First-principles data

InSb3S6 [Cmc21]
functional: r2SCAN+D3(BJ)
volume: 26.1 A^3/atom

In2TeSe [P-3m1]
functional: LDA
volume: 30.9 A^3/atom

RuRh2NiAl4 [P4mm]
functional: r²SCAN
volume: 12.9 A^3/atom

changchengite (IrBiS)
functional: r²SCAN
volume: 19.8 A^3/atom

TiNb2Ge6 [C222]
functional: PET-OMat-S (machine-learned potential)
volume: 16.4 A^3/atom

zircon-type yttrium orthoarsenate
functional: PET-OMAD-S (machine-learned potential)
volume: 13.2 A^3/atom
observed: volume = 12.40 Å³/atom (diffraction)

K4CuAgSbBi [Cm]
functional: PBEsol+U
volume: 33.2 A^3/atom

NbPo2H [R3m]
functional: PET-MAD-S 1.6+D3(BJ) (machine-learned potential)
volume: 21.3 A^3/atom